Compound	Symmetry	Case	Theory	Remark	Result	expt.
HgP2	Pna21	(100) surface, 14.7 Å film	r²SCAN+D3(BJ)+SOC	doubtful: it includes the strain energy of another functional's geometry	surface energy per unit area 0.54 J/m^2	-
tetragonal Pt₆AgSn	No. 123	Mg at the Ag position, 1 in every 4 substituted	HSE06	-	DOS near EF (about ±0.4 eV) 0.641 states/eV per atom	-
cubic Hf₃SiO₈	No. 215	neutral O-site vacancy (3-fold site), 48-site supercell, all Δμ = 0 relative to the elemental phases	MACE-MPA-0 (machine-learned potential)	-	energy of formation 4.90 eV	-
rhombohedral lutetium(III) telluride (Lu₂Te₃)	No. 148	(112̄0) face, 7.3 Å slab	HSE06	-	E_vac − E_CBM 3.60 eV	-
cubic Ti₅Rh₃	No. 229	Co at the Rh position, 1 in every 12 substituted	PET-OMat-S (machine-learned potential)	-	substitution energy E_sub 1.00 eV	-
monoclinic TiTa₂W₄	No. 12	(001) face, 7.1 Å slab	r²SCAN	-	vacuum work function 4.04 eV	-
monoclinic InGaB₃Sb₅	No. 8	-	HSE06	doubtful: it includes the strain energy of another functional's geometry	formation energy per atom 0.26 eV per atom	-
gamma-titanium aluminide	-	Gd at the Ti position, 1 in every 16 substituted	PBEsol	-	unit-cell parameter a 2.823 Å; unit cell dimension c 4.056 Å; average distance from the impurity site to the 12 nearest atoms 2.924 Å; ΔV/V (per-atom volumes) 2.479 %	-
orthorhombic Sr₂Rh₄CuSb₃	No. 21	Pt at the Rh position (site 1 of 3), 1 in every 12 substituted	HSE06	-	DOS near EF (about ±0.4 eV) 0.459 states/eV per atom	-
cubic InCoSb	No. 216	-	AM05	-	DOS near EF (about ±0.4 eV) 0.736 states/eV per atom	-
orthorhombic La₃Pt₄Ga₄	No. 71	-	PBEsol	-	density ρ 10.79 g/cm³; average nearest-neighbor distance 2.702 Å; unit-cell parameter a 4.019 Å; length of lattice vector b 4.333 Å; unit cell dimension c 26.08 Å; average bond length from Pt to its 3 closest atoms 2.524 Å	-
tetragonal NbRh	No. 123	Pt at the Rh position, 1 in every 16 substituted	HSE06	-	DOS near EF (about ±0.4 eV) 0.698 states/eV per atom	-
tetragonal LaCu₂P₂	No. 139	(100) face, 11.6 Å slab	LDA	doubtful: it includes the strain energy of another functional's geometry	surface energy per unit area 1.39 J/m^2	-
Hf3Zr2S8Te2	P-3m1	P substituting for S (site 1 of 4), 1 in 32	r²SCAN+D3(BJ)	-	unit-cell parameter a 3.695 Å; unit cell dimension c 30.53 Å; average distance from the impurity site to the 3 nearest atoms 2.509 Å; ΔV/V (per-atom volumes) -0.007 %	-
tetragonal ordered Ta₀.₅Nb₀.₅Al	No. 123	-	r²SCAN	-	unit-cell parameter a 3.986 Å; unit cell dimension c 4.180 Å	-
EuMn2As2	P-3m1	neutral B interstitial, 30-atom cell	HSE06	-	DOS near EF (about ±0.4 eV) 0.170 states/eV per atom; total spin magnetic moment of the cell 0.001 Bohr magnetons; largest local magnetic moment (spin contribution) 6.907 Bohr magnetons	-
trigonal CaLa₂Te₃	No. 164	-	PET-OMAD-S (machine-learned potential)	-	formation energy per atom -1.48 eV per atom	-
tetragonal Co₂NiAl	No. 119	(100) face, 3.6 Å slab	mBEEF	-	net magnetization 0.91 μB per atom	-
orthorhombic AgCu₆	No. 71	(110) face, 6.3 Å slab	LDA	-	vacuum work function 5.12 eV	-
stetindite (cerium(IV) silicate)	-	-	HSE06	-	volume per atom 12.5 A^3/atom	volume 12.49 Å³/atom (diffraction)
La3RhPt2In3	P-62m	(10-10) surface, 13.3 Å film	r²SCAN	-	vacuum work function 3.00 eV	-
MgHf₄N₅	-	(001)-oriented film, ~9 Å thick ({100} of the parent cubic lattice), outermost Mg replaced by Ca	PBEsol	-	DOS near EF (about ±0.2 eV) 0.188 states/eV per atom	-
tetragonal Ti₃Fe₂Pd	No. 123	(110) face, 6.1 Å slab	r²SCAN+rVV10	-	DOS near EF (about ±0.2 eV) 0.859 states/eV per atom	-
orthorhombic FeCo₄Pt₅	No. 47	-	r²SCAN-L	doubtful: it includes the strain energy of another functional's geometry	formation energy per atom -0.09 eV per atom	-
tetragonal MnFeAl	No. 107	-	r²SCAN	doubtful: it includes the strain energy of another functional's geometry	formation energy per atom 0.04 eV per atom	-
LaPtBN	P4/nmm	-	HSE06	-	DOS near EF (about ±0.4 eV) 0.231 states/eV per atom	-
hexagonal Ba₂AuCuAs₂	No. 187	(112̄0) face, 11.0 Å slab	HSE06	-	theoretical band gap 0.52 eV	-
cubic ScZrRuFe	No. 216	Hf at the Zr position, 1 in every 8 substituted	SOGGA	-	substitution energy E_sub -0.22 eV	-
hexagonal Nb₄GeC₂Sb	No. 187	neutral Sb self-interstitial, supercell of 32 atoms	SCAN+rVV10	-	DOS near EF (about ±0.4 eV) 0.442 states/eV per atom	-
NaMn3O6	C2/m	(010) surface, 4.2 Å film	HSE06	-	theoretical band gap 1.21 eV	-
monoclinic RhAsTe	No. 14	-	v2-sregTM	-	DOS near EF (about ±0.4 eV) 0.134 states/eV per atom	-
In2AsSb	P1	-	revPBE0	doubtful	theoretical widest band gap in the vicinity of the Fermi level 0.632 eV; theoretical energy gap between occupied and unoccupied states 0.632 eV	InAs0.50Sb0.50 (alloy, zinc blende, F-43m): band gap 0.11 eV (film, 5 K, magneto-infrared transmission)